Calculations on Co1 I3 In1 (C2/m) with rev-vdW-DF2 yield an enthalpy of formation of -0.43 eV atom⁻¹. Calculations on In2 K1 O2 Tl1 (Cm) (8 GPa) with DFT (r2SCAN) yield a maximum distance from Tl to its first-shell neighbors of 3.619 angstrom and a relative volume variation of -17.67 %. With DFT (LDA), we obtain for Cr3 Ir1 (Pm3̄m) an average DOS within approximately ±0.2 eV of the Fermi level of 1.242 states/eV per atom, a mean Fermi velocity ⟨vF⟩ of 4.225 10⁵ m/s, a shear modulus (VRH average) of 129.9 GPa, a Young's modulus E in the Hill approximation of 345.3 GPa, a c11 of 446.0 GPa and a c12 of 281.8 GPa. Calculations on Cd1 Mg1 Te2 (Pmn2₁) with DFT (r2SCAN) yield a configurational energy (Pmc21 ordering taken as zero) of -0.349 meV/atom. With WC, we obtain for Al1 Mn1 Pb1 (P4/nmm) an average DOS within approximately ±0.2 eV of the Fermi level of 0.523 states/eV per atom, a spin polarization near the Fermi level of 9.18 % and a largest local magnetic moment (spin contribution) of 2.311 Bohr magnetons. Calculations on Ge2 Si7 Sn5 (R3m) (1 GPa) with SOGGA11 yield a theoretical bandgap energy of 0.00 eV. Calculations on tin(IV) sulfide (SnS₂) (R3̄m) with B1WC yield a theoretical bandgap energy of 2.17 eV. Experimentally, SnS2 (P-3m1) has a band gap of 2.28 eV (single crystal, p-type, halogen-free vapor transport, 5% excess sulfur). With vdW-DF-C09, we obtain for Mg2 O3 Ta1 (Immm) (constrained to the Mg₂VO₃ lattice) (remark: doubtful: a missing or small moment may come from starting with too little spin, or none) an average DOS within approximately ±0.4 eV of the Fermi level of 0.310 states/eV per atom. Calculations on BaSrZn2Sn2 (P-3m1) (-2.4% biaxial strain in the (0001) plane) with MACE-MPA-0 (machine-learned potential) yield a strain energy of 8.971 meV/atom and a half-trace of the in-plane stress tensor (compression negative) of -2.164 GPa. Calculations on Nb2 S10 Sn3 (C2/m) with HISS yield a theoretical bandgap energy of 0.57 eV. With WC, we obtain for In1 N4 Sc2 Y1 (P2/m) a hole conductivity effective mass (directional harmonic mean) of 0.402 m₀. Calculations on Cr1 Mo3 V8 (C2/m) (+1% (100) biaxial strain) with hybrid DFT (HSE06) yield a theoretical bandgap energy of 0.00 eV. With DFT (r2SCAN), we obtain for Nb1 Ta2 W8 (C2/m) an enthalpy of formation of -0.07 eV atom⁻¹. Calculations on C3 Ge4 Si1 (I4̄2m) with SCAN+rVV10 yield an atomic volume of 14.0 A^3/atom. With HSE12, we obtain for LaTaN2O (P4mm) a theoretical Eg (direct) of 2.169 eV. Experimentally, LaTaN2O (alloy, Imma) has a band gap of 2.0 eV (optical measurement). With DFT (LDA), we obtain for Mo1 Ti1 (C2/m) an average DOS within approximately ±0.2 eV of the Fermi level of 1.299 states/eV per atom. With hybrid DFT (HSE06), we obtain for RbTlLi2Cd2Te4 (C222) (remark: doubtful) a hole conductivity effective mass (directional harmonic mean) of 0.551 m₀. With PBE0, we obtain for antiperovskite Ca3SnO (Pm-3m) (+1.5% biaxial strain in the (110) plane, other dimensions held) a theoretical bandgap energy of 1.10 eV. With DFT-PBEsol, we obtain for Mo2Ni3Au3 (Pmmn) (on the lattice of Mo2Pd3Au3) an average DOS within approximately ±0.4 eV of the Fermi level of 1.168 states/eV per atom, a spin polarization near the Fermi level of 5.64 % and a largest local magnetic moment (spin contribution) of 0.734 Bohr magnetons. Calculations on Au3 Pb1 Sr1 (P4/nmm) with DFT (r2SCAN) yield an average DOS within approximately ±0.2 eV of the Fermi level of 0.392 states/eV per atom. With ωB97X, we obtain for F3 H1 (P2₁/m) a theoretical Eg (direct) of 11.44 eV and a median optical transition energy E_med of 22.77 eV. Calculations on F8 Hf1 Sn2 (C2/m) with rev-vdW-DF2 yield a lattice parameter a of 10.22 angstrom, a length of lattice vector b of 7.622 angstrom, a cell parameter along the c axis of 5.057 angstrom, a mass density of 5.034 g/cm^3, a nearest-neighbor distance averaged over all atoms of 2.069 angstrom and a conventional unit cell angle β of 108.0 degrees. Calculations on Br4 Ca1 Rb2 (I4/mmm) with hybrid DFT (HSE06) yield an atomic volume of 40.0 A^3/atom. Calculations on Mg1 Nb1 O6 Sr2 (C2/m) (+3% biaxial strain in (001), no Poisson relaxation) with vdW-DF-cx yield an average DOS within approximately ±0.2 eV of the Fermi level of 0.642 states/eV per atom. With optB88-vdW, we obtain for Hf1 Te6 V1 Zr1 (R3) a net spin moment of 0.18 μB/atom. With DFT (LDA), we obtain for Al1 Ga7 Se6 Te2 (P3m1) a CBM effective mass of 0.11 m₀. With rev-vdW-DF2, we obtain for Br1 F1 Ge1 (C2/m) a theoretical Eg (direct) of 2.768 eV. With PBEsol+D3(BJ), we obtain for C₃₄H₂₀F₄O₂ (P1̄) (1.5 GPa) (remark: doubtful) a hole conductivity effective mass (directional harmonic mean) of 1.475 m₀. Calculations on zinc blende boron nitride (+2% (111) biaxial strain) with GFN1-xTB (tight binding) yield an atomic volume of 6.1 A^3/atom. As measured, unstrained BN (F-43m) has a volume of 5.91 Å³/atom (diffraction). Calculations on Hf1 Mo1 Pd1 Ti1 (P4mm) (+2.4% (001) biaxial strain) with SCAN yield an average DOS within approximately ±0.2 eV of the Fermi level of 0.689 states/eV per atom, a mean Fermi velocity ⟨vF⟩ of 3.806 10⁵ m/s, a strain energy of 17.49 meV/atom and a half-trace of the in-plane stress tensor (compression negative) of 7.078 GPa. Calculations on Bi2 Na1 O12 Ti4 Tl1 (Amm2) with DFT (r2SCAN) yield an atomic volume of 13.3 A^3/atom. Calculations on Cs2 Li2 O4 Rh1 (Immm) (+1% (001) biaxial strain) with DFT-PBEsol yield a net spin moment of 0.11 μB/atom.